Computed values

| compound | symmetry | system | method | volume [Å³/atom] | experiment |
|---|---|---|---|---|---|
| D022-type trinickel aluminide | - | - | BEEF-vdW | 12 | - |
| hexagonal Ti<sub>5</sub>Ta | P-62m, No. 189 | - | EAM (force field) | 18 | - |
| trigonal Ga<sub>5</sub>Al<sub>3</sub>Se<sub>5</sub>S<sub>3</sub> | P3m1, No. 156 | P = 1.5 GPa | rev-vdW-DF2 | 23 | - |
| α-Bi<sub>2</sub>SeO<sub>5</sub> | Aem2, No. 39 | biaxial ε<sub>∥</sub> = +1.5%, (010) plane | rVV10 | 17 | unstrained Bi2SeO5 (Aem2): volume 15.91 Å³/atom (293 K, diffraction) |
| monoclinic BaTi<sub>2</sub>AlO<sub>6</sub> | Cm, No. 8 | - | r²SCAN | 11 | - |
| orthorhombic Ti<sub>2</sub>CoNiGe<sub>2</sub> | Pmc2<sub>1</sub>, No. 26 | - | r2SCAN+rVV10 | 14 | - |
| monoclinic dicesium pentasulfide | C2/m, No. 12 | - | PET-OMAD-S (machine-learned potential) | 29 | Cs2S5 (P212121): volume 31.99 Å³/atom (diffraction) |
| orthorhombic WIr<sub>2</sub>Co | Ama2, No. 40 | - | r²SCAN | 14 | - |
| orthorhombic Cd<sub>3</sub>SeTe<sub>2</sub> | Immm, No. 71 | - | PBEsol | 26 | - |
| tetragonal Ni<sub>3</sub>C<sub>2</sub> | P4/mbm, No. 127 | P = 6 GPa | r²SCAN | 9 | - |
| tetragonal Ru<sub>4</sub>Pd<sub>4</sub>Ni | I4/mmm, No. 139 | +2% [001] uniaxial strain | MACE-MPA-0 (machine-learned potential) | 14 | - |
| MnZn12 | Im-3 | - | PET-OMat-S (machine-learned potential) | 15 | - |
| Sn6H12N3OP | R3m | - | MACE-MPA-0+D3(BJ) (machine-learned potential) | 17 | - |
| trigonal Ti<sub>4</sub>S<sub>4</sub>Se<sub>3</sub>Te | P3m1, No. 156 | - | r2SCAN+D3(BJ) | 21 | - |
| rhombohedral SbNi<sub>2</sub>GaO<sub>6</sub> | R3, No. 146 | - | MACE-MPA-0 (machine-learned potential) | 11 | - |
| monoclinic Mg<sub>4</sub>SSe<sub>2</sub>Te | C2, No. 5 | - | PET-OMat-S (machine-learned potential) | 28 | - |
| tetragonal TiV<sub>5</sub>Cr<sub>2</sub> | I4/mmm, No. 139 | - | r2SCAN+rVV10 | 13 | - |
| C24H15PF6O8S8 | P-1 | - | rVV10 | 11 | - |
| trigonal ZrAl<sub>5</sub>C<sub>4</sub> | P3m1, No. 156 | - | HSE06 | 13 | - |
| rhombohedral lanthanum yttriate | R-3, No. 148 | biaxial ε<sub>∥</sub> = +0.75%, (11-20) plane | r²SCAN | 16 | - |
| hexagonal LuAg<sub>2</sub> | P6/mmm, No. 191 | - | r2SCAN+SOC | 21 | - |
| rhombohedral GeSi<sub>3</sub>C<sub>3</sub> | R3m, No. 160 | P = 2.5 GPa | PBEsol | 12 | - |
| tetragonal NaCaIrH<sub>6</sub> | I-4m2, No. 119 | - | r²SCAN | 10 | - |
| LiLaO2 | R-3m | - | PBEsol | 14 | - |
| orthorhombic palladium diselenide | Pnnm, No. 58 | - | r²SCAN | 21 | PdSe2 (Pbca): volume 21.20 Å³/atom (diffraction) |
| cubic HfSb | Fm-3m, No. 225 | - | PBEsol | 24 | - |
| orthorhombic Nb<sub>6</sub>CrOsRu<sub>4</sub> | Immm, No. 71 | - | r²SCAN | 16 | - |
| triclinic Ba<sub>3</sub>SrW<sub>2</sub>O<sub>6</sub>F<sub>8</sub> | P1, No. 1 | - | r²SCAN | 15 | - |
| orthorhombic Na<sub>2</sub>CuSbS<sub>4</sub> | Amm2, No. 38 | - | r²SCAN | 25 | - |
| tetragonal Ba<sub>2</sub>OsN<sub>2</sub> | I4/mmm, No. 139 | - | ωB97X | 24 | - |
| rhombohedral BaZnC<sub>2</sub>O<sub>6</sub> | R-3m, No. 166 | - | r²SCAN | 12 | - |
| body-centered cubic vanadium metal | - | - | EAM (force field) | 14 | volume 13.78 Å³/atom (diffraction) |